formula	symmetry	system	theory	remark	result	experiment
BaMnPF	P4/nmm	-	LDA	-	magnetization M 0.90 μ_B/atom	-
BaCu2O3	Cmmm	-	HSEsol	-	calculated band-gap energy 0.00 eV	-
BaMnWO6	P312	+1% uniaxial strain along [11-20]	HSE06	-	mean atomic volume 14.4 Å3/atom	-
CsCuSe	Cmcm	uniaxial strain ε = +2.4% along [100]	r2SCAN	without LO-TO splitting	highest-frequency Γ mode without LO–TO splitting 333 cm-1	-
HfSi6C2Ge5	R3m	-	r²SCAN+rVV10	-	mean atomic volume 18.7 Å3/atom	-
HgP2	Pna21	-	r2SCAN	-	a-axis lattice constant 9.870 angstrom; unit-cell parameter b 5.444 angstrom; lattice parameter c 5.152 angstrom; ρ_calc 6.299 g cm⁻³; mean nearest-neighbour distance 2.287 angstrom	-
Ba2CuZnAl2	P-6m2	-	r2SCAN	-	phonon-limited basal-plane resistivity at room temperature 36.95 μΩ cm; electron-phonon coupling constant λ 0.799; mean free path le of conduction electrons at room temperature 2.872 nm	-
HfPtPdZn	I-4m2	-	BLYP	-	formation enthalpy -0.79 eV per atom	-
Ti2CAs	R-3m	-	TPSS	-	electronic density of states near the Fermi level (within about 0.2 eV) 0.750 states/eV per atom; average vF 2.972 10⁵ m/s; energy per atom referenced to the P63/mmc structure 92.52 meV/atom	-
w-boron nitride	-	uniaxial strain ε = -1.5% along [11-20]	PET-OMat-S (machine-learned potential)	-	total energy per atom referenced to zero strain 3.698 meV/atom; stress along the uniaxial loading direction (positive for tension) -13.56 GPa	-
MgLa2HfO6	R-3	-	SOGGA11	doubtful: it includes the strain energy of another functional's geometry	formation enthalpy -2.94 eV per atom	-
Sr3SSe2	P-3m1	at 2 GPa	BEEF-vdW	-	mean atomic volume 29.3 Å3/atom	-
Pt10PbGe	P-1	-	MACE-MPA-0 (machine-learned potential)	-	mean atomic volume 16.4 Å3/atom	-
ZrTiVO	Immm	-	rMS-RPBEl	-	electronic density of states near the Fermi level (within about 0.4 eV) 0.760 states/eV per atom	-
Ag3AuSe2	R32	on the lattice of Ag3AuS2	HLE16	-	calculated Eg^dir 1.939 eV	unstrained Ag3AuSe2 (I4132): band gap = 0.9 eV (powder, diffuse reflectance)
L10 NiFe	-	biaxial ε∥ = +1.5%, (110) plane	r2SCAN	-	mean atomic volume 11.2 Å3/atom	unstrained NiFe (P4/mmm): volume = 11.49 Å³/atom (diffraction)
NaLiIn2Te4	I-4	-	HSE06	-	calculated band-gap energy 2.19 eV	-
SnPb3O6	R3	-	r2SCAN	-	formation enthalpy -1.08 eV per atom	-
LaAl4AgS8	R3m	-	PBEsol	-	εs 16.2	-
WAs2	P63/mmc	-	AM05	-	lowest ω_opt(Γ) (< 0 if imaginary) 47.93 cm-1	-
AuAlS2	P4_2/m	-	rev-vdW-DF2	-	mean atomic volume 25.2 Å3/atom	-
Mg5CdZn4Sn2	I4/mmm	biaxial ε∥ = +1.6%, (001) plane	r2SCAN	-	electronic density of states near the Fermi level (within about 0.4 eV) 0.329 states/eV per atom	-
K2AuBi	Cmcm	-	AM05	-	formation enthalpy -0.37 eV per atom	-
Y2AlInO6	Cm	biaxial ε∥ = -1%, (100) plane	PET-MAD-S 1.6 (machine-learned potential)	-	total energy per atom referenced to zero strain 2.249 meV/atom; avg. in-plane stress (+ = tension) -2.811 GPa	-